Task: estimate the DFT (r2SCAN) result for antiperovskite ZnNi3N.
Answer: electronic density of states near the Fermi level (within about 0.2 eV) 0.612 states/eV per atom

Q: What does rev-vdW-DF2 give for Pb2MoHfS4 (P-6m2, hexagonal) (+4.5% uniaxial deformation along [1-100])?
A: The electronic density of states near the Fermi level (within about 0.2 eV) is 0.600 states/eV per atom, the strain energy per atom is 14.28 meV atom⁻¹ and the stress along the uniaxial loading direction (positive for tension) is 4.285 GPa.

Task: estimate the DFT-PBEsol result for GaAlNAs (P3m1).
Answer: electronic density of states near the Fermi level (within about 0.2 eV) 0.079 states/eV per atom

Task: estimate the DFT (r2SCAN) result for ZrNb2N3 (P-3m1).
Answer: electronic density of states near the Fermi level (within about 0.2 eV) 0.413 states/eV per atom

Task: estimate the SCAN result for TaGeSi (Fdd2, orthorhombic) (uniaxial [100] strain of +1.5%, laterally clamped).
Answer: electronic density of states near the Fermi level (within about 0.2 eV) 0.278 states/eV per atom

Q: What does WC give for B2 GaCo (Pm-3m, cubic) (-0.8% uniaxial deformation along [111])?
A: The electronic density of states near the Fermi level (within about 0.2 eV) is 0.626 states/eV per atom and the avg. Fermi velocity vF is 2.515 10⁵ m/s.

Task: estimate the DFT (LDA) result for tetragonal CsO2 (ε_biax = -1% in the (001) plane).
Answer: electronic density of states near the Fermi level (within about 0.2 eV) 2.077 states/eV per atom, avg. Fermi velocity vF 1.106 10⁵ m/s, strain energy per atom 1.049 meV atom⁻¹ and average in-plane normal stress (+ tensile, − compressive) -0.879 GPa

Q: What does DFT-PBE give for HfN (P6_3/mmc, hexagonal) (+2.4% uniaxial deformation along [0001])?
A: The electronic density of states near the Fermi level (within about 0.2 eV) is 0.285 states/eV per atom, the strain energy per atom is 10.55 meV atom⁻¹ and the stress along the uniaxial loading direction (positive for tension) is 11.69 GPa.

Task: estimate the DFT (LDA) result for ilmenite (FeTiO3).
Answer: electronic density of states near the Fermi level (within about 0.2 eV) 0.363 states/eV per atom, spin polarisation near the Fermi level -100 % and max. atomic spin moment ms 3.650 μ_B
Experimentally, it has an ordered moment of 4 μB (for Fe, approximate, neutron diffraction).

Q: What does DFT-PBEsol give for NiCo3Ir2 (C2/m, monoclinic) (uniaxial [001] strain of +2.4%, laterally clamped)?
A: The electronic density of states near the Fermi level (within about 0.2 eV) is 1.339 states/eV per atom, the spin polarisation near the Fermi level is -19.31 %, the max. atomic spin moment ms is 1.648 μ_B, the strain energy per atom is 8.531 meV atom⁻¹ and the stress along the uniaxial loading direction (positive for tension) is 9.460 GPa.

Task: estimate the DFT (r2SCAN) result for ZrHfCd2O6 (Fm-3m, cubic) (remark: doubtful).
Answer: electronic density of states near the Fermi level (within about 0.2 eV) 0.024 states/eV per atom

Q: What does RPBE give for SnGe (P63/mmc) (remark: doubtful: it relaxed to a cell whose proportions differ from the given one's by over 8%)?
A: The electronic density of states near the Fermi level (within about 0.2 eV) is 0.502 states/eV per atom and the avg. Fermi velocity vF is 9.941 10⁵ m/s.

Task: estimate the DFT-PBEsol result for Tl5Sb4Bi (I-4m2, tetragonal).
Answer: electronic density of states near the Fermi level (within about 0.2 eV) 0.212 states/eV per atom

Q: What does DFT (LDA) give for Ni2TlAl (P4/mmm)?
A: The electronic density of states near the Fermi level (within about 0.2 eV) is 0.447 states/eV per atom and the avg. Fermi velocity vF is 6.754 10⁵ m/s.

Task: estimate the DFT-PBEsol result for C15 ScAl2 (Fd-3m) (at 3 GPa).
Answer: electronic density of states near the Fermi level (within about 0.2 eV) 0.598 states/eV per atom and Tm 1794 K
Experiment gives ScAl2 (Fd-3m) at ambient pressure a melting point of 1693 K.

Q: What does DFT-PBE give for TaRuBa2O6 (Fm-3m, cubic)?
A: The electronic density of states near the Fermi level (within about 0.2 eV) is 0.359 states/eV per atom, the spin polarisation near the Fermi level is -87.69 % and the max. atomic spin moment ms is 0.747 μ_B.

Q: What does DFT-PBEsol give for AlZr2N MAX phase (+2.4% (0001) biaxial strain, out-of-plane dimension fixed)?
A: The electronic density of states near the Fermi level (within about 0.2 eV) is 0.401 states/eV per atom, the strain energy per atom is 19.35 meV atom⁻¹ and the average in-plane normal stress (+ tensile, − compressive) is 7.828 GPa.

Q: What does PBE+D3(BJ) give for PtZrSe4 (P-3m1, trigonal)?
A: The electronic density of states near the Fermi level (within about 0.2 eV) is 0.173 states/eV per atom.

Q: What does SCAN give for CdPbSSe (P4/mmm, tetragonal)?
A: The electronic density of states near the Fermi level (within about 0.2 eV) is 0.114 states/eV per atom.

Task: estimate the DFT-PBEsol result for RuMo (P-3m1, trigonal).
Answer: electronic density of states near the Fermi level (within about 0.2 eV) 1.024 states/eV per atom

Q: What does DFT-PBE give for NiFe (P2/m) (+2.25% shear strain between [100] and [010])?
A: The electronic density of states near the Fermi level (within about 0.2 eV) is 0.817 states/eV per atom, the spin polarisation near the Fermi level is -60.07 %, the max. atomic spin moment ms is 2.651 μ_B, the strain energy per atom is 1.614 meV atom⁻¹ and the shear component of the stress tensor is 1.988 GPa.
As measured, unstrained Fe0.5Ni0.5 (alloy, Fm-3m) has an ordered moment of 2.6 μB (for Fe, neutron diffraction and magnetometry).

Q: What does rSCAN give for Bi2Hg3 (P-3m1, trigonal)?
A: The electronic density of states near the Fermi level (within about 0.2 eV) is 0.320 states/eV per atom.

Task: estimate the r²SCAN+rVV10 result for ZrTe2 (P-3m1, trigonal).
Answer: electronic density of states near the Fermi level (within about 0.2 eV) 0.208 states/eV per atom and avg. Fermi velocity vF 4.003 10⁵ m/s

Q: What does DFT (LDA) give for PdPt3Co4 (Pmmm, orthorhombic) (at p = 16 GPa)?
A: The electronic density of states near the Fermi level (within about 0.2 eV) is 1.155 states/eV per atom, the spin polarisation near the Fermi level is -45.73 % and the max. atomic spin moment ms is 1.670 μ_B.